DFT results

Crystal  Space group  System  Method  Remark  Result  experimental value
trigonal ordered ReS0.5Se1.5  P-3m1, No. 164  -  DFT (LDA)  doubtful: it includes the strain energy of another functional's geometry  ΔEf -0.22 eV/atom  -
kyawthuite (bismuth antimonate)  -  +2% biaxial strain parallel to (001)  PET-OMat-S (machine-learned potential)  -  mean atomic volume 14.0 A^3/atom  unstrained BiSbO4 (C2/c): volume 12.86 Å³/atom (293 K, diffraction)
Ga2AlBi3  P-3m1  -  DFT-PBEsol  -  mean atomic volume 24.9 A^3/atom  -
rhombohedral K2B2VO6  R-3m, No. 166  -  PBE+U  -  net magnetization 0.09 μB per atom  -
trigonal HfMoCN  P3m1, No. 156  -  DFT-r2SCAN  -  D(E) averaged from about 0.2 eV below to about 0.2 eV above EF 0.338 states/eV per atom; avg. Fermi velocity vF 3.707 10⁵ m/s  -
tetragonal GaBiO2Te  I4mm, No. 107  using the ScBiO2Te cell parameters  DFT-PBE  doubtful  mean bond length between the Ga site and its 4 nearest neighbours 2.093 angstrom  -
orthorhombic ordered InSe0.5S0.5  Pmn21, No. 31  -  PET-MAD-S 1.6 (machine-learned potential)  doubtful: it relaxed to a cell whose proportions differ from the given one's by over 8%; without LO-TO splitting  highest phonon wavenumber at q = 0 (without LO–TO splitting) 312 cm⁻¹  -
SnTeSe  -  sheet  DFT-PBEsol  -  average in-plane Young's modulus Y2D 46.05 N/m  -
orthorhombic CdSnSSe  Amm2, No. 38  at 6 GPa  r2SCAN+rVV10  -  D(E) averaged from about 0.2 eV below to about 0.2 eV above EF 0.187 states/eV per atom; avg. Fermi velocity vF 4.943 10⁵ m/s  -
monoclinic LaHO2  P21/m, No. 11  -  DFT-PBEsol  -  hole eff. mass (directional harmonic avg.) 2.914 m_e  -
monoclinic Fe2PtNi  P2/m, No. 10  uniaxially strained by +3% along [010], zero transverse strain  DFT-PBE  -  D(E) averaged from about 0.2 eV below to about 0.2 eV above EF 0.972 states/eV per atom; degree of spin polarisation around EF -63.74 %; maximum local spin moment 2.880 μ_B; elastic strain energy 9.878 meV atom⁻¹; axial stress under uniaxial loading (tensile positive) 7.617 GPa  -
NbWSe4  -  two-dimensional (2D) nanosheet, +1% in-plane biaxial strain  DFT-PBE  -  work function Φ 5.34 eV  -